DFT results

Task: estimate the r2SCAN meta-GGA result for LaNi3B2 (P6/mmm) (no spin).
Answer: B_0 180 GPa

Task: estimate the r2SCAN meta-GGA result for KInBr3 (P-3).
Answer: B_0 14 GPa

Task: estimate the r2SCAN+rVV10 result for MgPtTe (F-43m).
Answer: B_0 102 GPa

Q: What does r2SCAN meta-GGA give for NaAgMoO4 (Cmcm)?
A: The B_0 is 50 GPa.

Task: estimate the r2SCAN meta-GGA result for Rh3Te8 (R-3).
Answer: B_0 66 GPa

Task: estimate the r2SCAN meta-GGA result for W2NiC2 (I4/mmm) (no spin).
Answer: B_0 278 GPa

Q: What does r2SCAN+rVV10 give for Tl3AgTe2 (P2_1/m)?
A: The B_0 is 29 GPa.

Task: estimate the r2SCAN+rVV10 result for neodymium dioxymonocyanamide (Nd2O2(CN2)) (P-3m1).
Answer: B_0 120 GPa

Task: estimate the r2SCAN+rVV10 result for aluminium oxyfluoride (AlOF) (Pmmn).
Answer: B_0 84 GPa

Task: estimate the r2SCAN meta-GGA result for SrMn2Si2 (I4/mmm).
Answer: B_0 68 GPa

Task: estimate the DFT (PBE) result for Na2PtH4 (I4/mmm).
Answer: B_0 23 GPa

Task: estimate the r2SCAN meta-GGA result for YV6Sn4 (R-3m) (no spin).
Answer: B_0 127 GPa

Task: estimate the r2SCAN+rVV10 result for Ba2AuN (P6_3/mmc).
Answer: B_0 43 GPa

Task: estimate the r2SCAN+rVV10 result for TlAlAs2O6 (P312).
Answer: B_0 48 GPa

Task: estimate the r2SCAN meta-GGA result for LiNb3Br4 (P-1).
Answer: B_0 34 GPa

Q: What does r2SCAN meta-GGA give for Te4O11F2 (C2)?
A: The B_0 is 122 GPa.

Q: What does r2SCAN meta-GGA give for CrP (Pnma)?
A: The B_0 is 86 GPa.

Q: What does r2SCAN meta-GGA give for LuN (Fm-3m)?
A: The B_0 is 186 GPa.

Task: estimate the DFT (PBE) result for Mg3Au2In3Ga (I4mm).
Answer: B_0 48 GPa

Q: What does DFT (PBE) give for GdCu2 (Imma)?
A: The B_0 is 74 GPa.

Task: estimate the r2SCAN meta-GGA result for LiRhIn2 (Fm-3m).
Answer: B_0 104 GPa

Task: estimate the r2SCAN+U result for BiFeO3 (Pbam).
Answer: B_0 98 GPa
When BiFeO3 (R3c) is measured, the bulk modulus is 100 GPa (powder, synchrotron XRD in a diamond anvil cell at room temperature).

Task: estimate the r2SCAN meta-GGA result for MgRh2Se4 (Fd-3m).
Answer: B_0 88 GPa

Q: What does r2SCAN meta-GGA give for barium calcium carbonate (BaCa(CO3)2) (R-3)?
A: The B_0 is 64 GPa.
In experiments on BaCa(CO3)2 (barytocalcite, monoclinic, P21/m), the bulk modulus is 57 GPa (single crystal, 300 K, high-pressure single-crystal and powder XRD).